Simulation summary

* triclinic (NS2Cl2)2(S2O6) [P-1]: r²SCAN+D4 theoretical E_gap 1.6 eV
* RbLuHfO4 [P21/m]: DFT-HSE06 mean atomic volume 18 Å3/atom
* orthorhombic Rb3TaTe4 [Cmc2_1]: DFT-PBE theoretical E_gap 1.5 eV
* trigonal NH4VCl3 [P-3]: r²SCAN+rVV10 largest atomic magnetic moment 2.37 μ_B, saturation magnetization 0.00 T, ferromagnetic stabilization energy relative to the lowest competing magnetic order -161 meV per magnetic atom
* rhombohedral MgAl2Se4 [R-3m]: DFT-r2SCAN mean atomic volume 25 Å3/atom
* KCu3S2 [P-3m1]: DFT-r2SCAN mean atomic volume 23 Å3/atom; vs experiment: KCu3S2 (C2/m): volume 18.23 Å³/atom (diffraction)
* tetragonal Na2(BF4)F [I-42m]: DFT-r2SCAN D_calc 2.42 g cm⁻³, signed distance to the hull of all other phases (positive above) 228 meV per atom, cohesive energy 4.49 eV/atom
* Ba2OCl2 [Ibam]: r²SCAN+rVV10 D_calc 4.23 g cm⁻³, signed distance to the hull of all other phases (positive above) 0 meV per atom, cohesive energy 4.98 eV/atom